Simulation summary

Calculations on orthorhombic TaMnMg4N6 (space group Fdd2, orthorhombic) with DFT (r2SCAN) yield a formation energy per atom of -0.99 eV/atom.
With DFT (r2SCAN), we obtain for trigonal Zr7Lu8N6 (space group P-31m, trigonal) a modulus of rigidity of 63 GPa and a modulus of elasticity of 160 GPa.
With r2SCAN+rVV10, we obtain for monoclinic Ga16PtNi7S32 (space group Cm, monoclinic) a net magnetic moment μ of 0.00 μ_B/atom.
Calculations on orthorhombic Al17CoZr36C18 (space group Amm2, orthorhombic) with DFT (r2SCAN) yield a crystal density of 5.34 g/cm³, a decomposition energy ΔEd (compound minus competing phases) of 69 meV/atom, a cohesive energy (E_coh) of 6.38 eV/atom and a DOS(EF) of 0.33 per eV per atom.
Calculations on B2 RhHf with DFT (r2SCAN) yield a formation energy per atom of -0.88 eV/atom. Experimentally, it has a formation enthalpy of -192 kJ/mol (give or take 0.023).
Calculations on the (001) surface of KAl5Sb4Te2 (space group I-4m2) with r2SCAN+rVV10 yield a VBM depth below vacuum of 2.41 eV.
Calculations on Sr2AlNbO6 (space group Fm-3m) with hybrid DFT (HSE06) yield an atomic volume of 11.7 Å^3/atom.
Calculations on Cs5BiHfO3 (space group P21/m) with r2SCAN+rVV10 yield an equilibrium crystal shape (ECS) elongation of 1.5, an equilibrium morphology flatness of 1.08, an area fraction of the dominant facet family in the Wulff shape of 22 %, a ⟨γ⟩_Wulff of 0.35 J m⁻², a formation energy E_f of 5 nm NPs of -1.766 eV/atom and a particle sphericity from the Wulff construction of 0.90.